First-principles data

crystal & symmetry & theory & volume [Å³ per atom] & experiment \\
\hline
triclinic C$_4$F$_4$S$_3$ & P$\bar{1}$, triclinic & r2SCAN+D3(BJ) & 15.8 & - \\
C6HF5O & Cc & rVV10 & 11.0 & volume = 12.02 Å³/atom (292 K, diffraction) \\